Calculated properties

Q: What does r2SCAN give for BaAu5 (space group P6/mmm) (+1.5% uniaxial strain along [1-100])?
A: The cell volume per atom is 22.3 A^3/atom.
In the lab, unstrained BaAu5 (P6/mmm) shows a volume of 21.23 Å³/atom (diffraction).

Task: estimate the LDA result for InAl2Sb3 (space group P3m1) (remark: doubtful).
Answer: mean density of states in a window of roughly ±0.2 eV centred on EF 0.490 states/eV per atom

Task: estimate the BLYP+D3 result for LiAgCSe3 (space group Cc) (under 1.5 GPa).
Answer: calculated lowest direct band-gap energy E_dir 1.337 eV

Task: estimate the PBE0@PBE result for MoSSe (space group P63mc).
Answer: calculated lowest direct band-gap energy E_dir 2.783 eV